When the (100) surface of Al3PAs2 (space group I-4m2) (5.9 Å film) is calculated with r2SCAN meta-GGA, the electron affinity (EA) is 5.10 eV.
When a (110)-oriented MgAgAs-type ScAuSn surface (slab thickness = 6.8 Å) is calculated with GGA-PBEsol, the surface formation energy is 1.45 J m-2.
We ran GGA-PBEsol on the (311) face of cubic gold (Au) (space group Fm-3m) (slab thickness = 8.6 Å) and found that its surface formation energy is 1.20 J m-2. As measured, Au (fcc, Fm-3m) has a mean surface energy of 1.4 J/m² (solid surface tension).
We ran MACE-MPA-0 (machine-learned potential) on a (11-20)-oriented rhombohedral ordered In0.5Ga0.5As0.5Sb0.5 surface (space group R3m) (slab thickness = 6.4 Å) and found that its surface formation energy is 0.35 J m-2.
When rutile-type silica is calculated with HSE03, the calculated largest energy gap near the Fermi level is 7.161 eV and the calculated HOMO-LUMO energy gap ΔEHL is 7.161 eV. As measured, SiO2 (P42/mnm) has an optical gap of 8.75 eV (single crystal, 290 K, optical absorption threshold).
We ran GGA-PBEsol on the (0001) surface of Ga3NO3 (space group P63/m) (4.7 Å film) and found that its ionization potential (IP) is 5.46 eV.
When an atomically thin sheet of rhombohedral indium monoselenide (InSe) (space group R3m) (number of layers: 1) is calculated with DFT-LDA, the ionization potential (IP) is 6.11 eV.
When scheelite-type lead molybdate is calculated with r2SCAN meta-GGA, the volume per atom is 15.0 Å^3/atom. When it is measured, the volume is 14.88 Å³/atom (diffraction).
We ran DFT-LDA on an atomically thin sheet of monoclinic SnPtS2Se2 (space group P2/m) (number of layers: 2) and found that its electron affinity (EA) is 5.02 eV.
We ran WC on rhombohedral ordered Mg0.5Cd0.5SnO3 (space group R3) and found that its calculated largest energy gap near the Fermi level is 1.432 eV and its calculated HOMO-LUMO energy gap ΔEHL is 1.432 eV.
When Mo(Ta)^× (next to 2 Mo and 6 Ta) in rhombohedral TaMo (space group R-3m) (32-atom host supercell) is calculated with optB86b-vdW, the N(E) within ~0.4 eV of EF is 0.721 states/eV per atom.
We ran PBE0@PBE on Zn(Mg)^× (site 2 of 2) in trigonal ordered Mg0.5Zn0.5O (space group P3m1) (32-atom host supercell) and found that its calculated largest energy gap near the Fermi level is 3.931 eV and its calculated HOMO-LUMO energy gap ΔEHL is 3.931 eV. When Mg0.5Zn0.5O (alloy, P63mc) is measured, the band gap is 4.5 eV (film).
We ran GGA-PBEsol on a (10-11)-oriented rhombohedral CdAl4 surface (space group R-3m) (slab thickness = 10.0 Å) and found that its N(E) within ~0.2 eV of EF is 0.449 states/eV per atom.
We ran GGA-PBEsol on the (010) surface of In4P2AsSb (space group Cm) (10.9 Å film) (remark: doubtful: it includes the strain energy of another functional's geometry) and found that its surface formation energy is 0.53 J m-2.
We ran r2SCAN meta-GGA on cubic Mg4Ag3Au (space group Im-3m) and found that its lattice parameter a is 6.584 Å.
When rhombohedral K2Sn2O3 (space group R-3m) is calculated with GGA-PBE, the volume per atom is 22.5 Å^3/atom. Experiment gives it a volume of 21.28 Å³/atom (diffraction).
When trigonal GaAlNAs (space group P3m1) is calculated with DFT-LDA, the N(E) within ~0.4 eV of EF is 0.153 states/eV per atom.
When rhombohedral TiSn3O8 (space group R-3) is calculated with GGA-PBEsol, the ρ is 6.856 g/cc, the mean NN distance is 2.015 Å, the lattice parameter a is 7.106 Å, the lattice parameter c is 8.839 Å, the mean Sn–neighbor distance (6 nearest neighbors) is 2.090 Å and the mean Ti–neighbor distance (6 nearest neighbors) is 1.987 Å.
We ran GGA-PBE on a (11-20)-oriented wurtzite copper(I) chloride surface (slab thickness = 5.7 Å) and found that its electron affinity (EA) is 3.46 eV.
We ran r2SCAN+rVV10 on an atomically thin sheet of 4H-lead iodide (number of layers: 1) and found that its ionization potential (IP) is 6.62 eV.
We ran revPBE on orthorhombic GaAl2 (space group Immm) and found that its N(E) within ~0.2 eV of EF is 0.400 states/eV per atom.
When a (10-10)-oriented trigonal ordered Sn0.25Ge0.75 surface (space group P-3m1) (H-capped slab of thickness 14.4 Å) is calculated with r2SCAN meta-GGA, the ionization potential (IP) is 4.31 eV.
We ran GGA-PBEsol on rhombohedral ordered Ga0.5Al0.5As0.5Sb0.5 (space group R3m) (remark: without LO-TO splitting) and found that its highest Γ-point phonon frequency is 323 1/cm.
We ran GGA-PBEsol on a (11-20)-oriented rhombohedral ordered In0.8Ga0.2As0.4Sb0.6 surface (space group R3m) (slab thickness = 4.4 Å) and found that its electron affinity (EA) is 3.76 eV.